Calculated properties

Q: What does DFT (PBEsol) give for a neutral vacant C site in Si5C3 in P-43m (32-atom cell)?
A: The computed energy gap between occupied and unoccupied states is 0.000 eV.

In experiments on CdCN2 (R-3m), the volume is 13.10 Å³/atom (diffraction).
Task: estimate the DFT (PBEsol) result for CdCN2 in C2/m.
Answer: atomic volume 13 Å³ per atom

Task: estimate the HSE06 hybrid DFT result for the (101) InTlSe2 surface in I4/mcm (5.1 Å film).
Answer: valence band maximum below the vacuum level 5.7 eV

Q: What does r2SCAN meta-GGA give for ordered SrNiSi0.5Ge0.5 in Pmm2?
A: The DOS within ~0.4 eV of EF is 0.786 states/eV per atom.

Q: What does DFT (PBE) give for the (001) Cu surface in Fm-3m (7.1 Å film)?
A: The DOS within ~0.2 eV of EF is 0.363 states/eV per atom.

In experiments on CdTe (F-43m), the formation enthalpy is -24.3 kcal/mol (sphalerite).
Task: estimate the r2SCAN meta-GGA result for zinc-blende CdTe (remark: doubtful: it includes the strain energy of another functional's geometry).
Answer: heat of formation -0.6 eV atom⁻¹

Task: estimate the rev-vdW-DF2 result for a sheet of α-GeSe in Pnma (2 layers).
Answer: mean nearest-neighbor separation 2.557 Å, vertical distance between the top and bottom atoms 8.144 Å and mean layer spacing 5.553 Å

In the lab, undoped ZnSe0.5Te0.5 (alloy, F-43m) shows a band gap of 2.3 eV.
Q: What does DFT (PBEsol) give for Al replacing Zn (next to 1 Se and 3 Te) in ordered ZnSe0.5Te0.5 in P3m1 (5.56% Al)?
A: The computed maximum bandgap in the neighbourhood of the Fermi energy is 0.577 eV and the computed energy gap between occupied and unoccupied states is 0.000 eV.

Task: estimate the HSEsol result for the neutral vacancy (site 2 of 2) in 4H-Ge (32-atom cell).
Answer: computed energy gap between occupied and unoccupied states 0.000 eV

Task: estimate the DFT (PBE) result for a neutral Mo-on-W antisite in a sheet of ordered W0.5Mo0.5S2 (36-atom cell).
Answer: vertical distance between the top and bottom atoms 3.133 Å, average nearest-neighbor outward relaxation at the defect site 0.000 Å and maximum change in position of a host atom 0.005 Å

Q: What does vdW-DF give for the (100) surface of beta-GaAlO3 in C2/m (17.7 Å film)?
A: The EA is 3.9 eV.

Task: estimate the r2SCAN meta-GGA result for Ge replacing Si (site 3 of 4) in Ni3CoSi4 in Pm (1 in 16).
Answer: DOS within ~0.4 eV of EF 0.272 states/eV per atom

Q: What does DFT (PBE) give for the (010) surface of In3GaN4 in Cm (3.5 Å film)?
A: The EA is 4.2 eV.

Task: estimate the DFT (PBE) result for AlNbHfC in P-3m1.
Answer: atomic volume 16 Å³ per atom

Task: estimate the DFT (PBEsol) result for the (010) In3P2As surface in Imm2 (6.3 Å film).
Answer: EA 4.7 eV

Task: estimate the DFT (PBEsol) result for the (101) YB2C2 surface in P4/mbm (7.3 Å film).
Answer: DOS within ~0.2 eV of EF 0.258 states/eV per atom